DFT results

Compound & Space group & System & Theory & Mean atomic volume [Å3/atom] & observed \\
\hline
Ca4HfPtO8 & P2/m & -4.5% biaxial strain in the (010) plane & PET-OMAD-S (machine-learned potential) & 12 & - \\
dizirconium silicide (Zr2Si) & I4/mcm, tetragonal & +1.2% uniaxial strain along [110] & DFT-r2SCAN & 20 & unstrained Zr2Si (I4/mcm): volume = 19.29 Å³/atom (diffraction) \\
CdBa2Sb2 & Cmc21, orthorhombic & - & DFT-PBEsol & 37 & - \\
Si3Ge5 & R3m & -1.5% biaxial strain in the (0001) plane & DFT-PBEsol & 21 & - \\
cubic lanthanum indate & - & - & PBEsol+D3 & 14 & LaInO3 (Pnma): volume = 13.97 Å³/atom (295 K, diffraction) \\
Ni5Pt2Co & I4/mmm, tetragonal & +1.5% uniaxial strain along [001] & DFT-r2SCAN & 12 & - \\
C6H16O14 & P-1, triclinic & at 2 GPa & rVV10 & 7 & C6H16O14 (P-1) at ambient pressure: volume = 7.50 Å³/atom (295 K, diffraction) \\
CrW4NbTiTa & Cm, monoclinic & - & r²SCAN+rVV10 & 16 & - \\
ZnGeSe & P3m1, trigonal & - & r²SCAN+rVV10 & 19 & - \\
Sr2GeO2Te2 & C2/m, monoclinic & at 1.5 GPa & DFT-PBEsol & 22 & - \\
InGeBi & Cm, monoclinic & - & DFT-r2SCAN & 27 & - \\
Ge3Si4C3 & Cm, monoclinic & at 4 GPa & GFN1-xTB (tight binding) & 15 & - \\